Calculated properties

C₂HfSi (#156) by GGA-PBEsol (remark: doubtful) => static dielectric constant 19.4
SnGeSi2O8 (P3) by MACE-MPA-0 (machine-learned potential) => volume 18.4 Å³ per atom
trilithium antimonide (Li₃Sb) (#225) by optB88-vdW (remark: without LO-TO splitting) => highest zone-center phonon 331 cm⁻¹
Bi4OSe5, sheet by PBE0@PBE => calculated band gap 2.12 eV
tetragonal trizinc diphosphide, +2% biaxial strain in the (100) plane by PBE0@PBE => calculated smallest direct gap 1.636 eV; vs expt.: unstrained Zn3P2 (P42/nmc): band gap = 1.5 eV
thortveitite-type indium digermanate by HSE06@PBE => calculated band gap 3.49 eV; vs expt.: band gap = 4.43 eV
cadmium germanium diarsenide (CdGeAs₂) (#38), +2% biaxial strain in the (001) plane, other dimensions held by GGA-PBE => calculated band gap 0.00 eV; vs expt.: unstrained CdGeAs2 (I-42d): band gap = 0.53 eV
Ti2TaCo6Al3 (Pmm2), +1% biaxial strain in the (001) plane by r²SCAN (remark: doubtful) => magnetic moment 0.27 μB per atom
Ca₂F₆Sr (#164), -2.4% biaxial strain in the (0001) plane by GGA-PBEsol => energy relative to the unstrained cell 6.733 meV/atom, mean in-plane stress, positive in tension -3.245 GPa
Mg2CdZnSe4 (Pm) by GGA-PBEsol => lowest optical phonon at the zone centre (negative if imaginary) 41.43 cm⁻¹, mean electronic relative permittivity 6.162
Fe₃Mn₂Ni₄Pd (#99), +1.5% uniaxial strain along [110] by GGA-PBE => mean transverse strain -0.507 %
ordered Ge₀.₃₁₂₅Si₀.₆₈₇₅ (#6) by GGA-PBE => hole mass (harmonic mean over directions) 0.161 m_e
CHfNNb (#123) by PET-MAD-S 1.6 (machine-learned potential) => formation energy -1.28 eV per atom
LiBiTi2O6 (P4/mmm), on the lattice of LiBiSn2O6 by GGA-PBE => mean distance to the nearest neighbour 2.186 Å, mean distance from the Ti site to its 6 nearest neighbours 2.040 Å
NaCl-type potassium bromide, at 1 GPa by B3LYP => calculated band gap 6.06 eV; vs expt.: KBr (rock salt, Fm-3m) at ambient pressure: band gap = 7.4 eV (mostly low-temperature values)
Mn₃NPt (#166), +1% biaxial strain in the (10-10) plane by LDA => calculated band gap 0.00 eV
ordered Ge₀.₁₂₅Si₀.₈₇₅C (#160) by PET-OMat-S (machine-learned potential) => lowest optical phonon at the zone centre (negative if imaginary) 96.29 cm⁻¹
CNNbTi (#187) by PET-MAD-S 1.6 (machine-learned potential) => volume 12.3 Å³ per atom
bct elemental tin (#139), -3.6% uniaxial strain along [100] by r²SCAN => volume 26.9 Å³ per atom; vs expt.: unstrained Sn (I4/mmm): volume = 29.51 Å³/atom (diffraction)
RuNbO4 (Cmmm), +0.75% shear strain between [001] and [010] by GGA-PBE => density of states within about 0.2 eV of the Fermi level 0.563 states/eV per atom, spin polarisation near the Fermi level -45.48 %, largest spin moment on one atom 0.815 μB, energy relative to the unstrained cell 0.123 meV/atom, shear stress 0.463 GPa
B₂Ga₂InP₅ (#119) by PBE+D3(BJ) => calculated band gap 0.43 eV
PtSe₄Zr (#10), at 8 GPa by r2SCAN+D3(BJ) => volume 20.2 Å³ per atom
BrPPd₂ (#187) by GGA-PBE (remark: doubtful) => density of states within about 0.4 eV of the Fermi level 0.694 states/eV per atom
MoS₂Se₂Sn (#156), +1.6% biaxial strain in the (0001) plane by PBE+D3(BJ) => density of states within about 0.2 eV of the Fermi level 0.221 states/eV per atom, energy relative to the unstrained cell 5.227 meV/atom, mean in-plane stress, positive in tension 2.467 GPa
HfPtSSe₃ (#156) by PBE+D3(BJ) => volume 22.0 Å³ per atom
corundum-type gallium sesquioxide, -1.5% biaxial strain in the (0001) plane by optB88-vdW => calculated smallest direct gap 3.115 eV; vs expt.: unstrained Ga2O3 (α (corundum), R-3c): smallest direct gap = 5.3 eV
Fe₂Ni₅Pt (#25), +3% uniaxial strain along [001] by EAM (force field) => volume 11.4 Å³ per atom
CdIn (#166) by GGA-PBE => formation energy 0.02 eV per atom
vanadium difluoride (VF₂) (#136), -1% biaxial strain in the (001) plane by PBE+U => volume 13.1 Å³ per atom; vs expt.: unstrained VF2 (P42/mnm): volume = 12.44 Å³/atom (diffraction)
GaAl3N4 (Pm), +3.6% uniaxial strain along [100] by GGA-PBEsol => volume 10.9 Å³ per atom
O₉Pb₂SnTi₃ (#123), at 8 GPa by GGA-PBE => volume 11.9 Å³ per atom
InN₃Sc₂ (#12) by GGA-PBEsol => lattice constant a 5.569 Å, lattice constant b 9.641 Å, lattice constant c 5.537 Å, density 5.854 g/cm³, mean distance to the nearest neighbour 2.235 Å, β of the conventional cell 109.7 °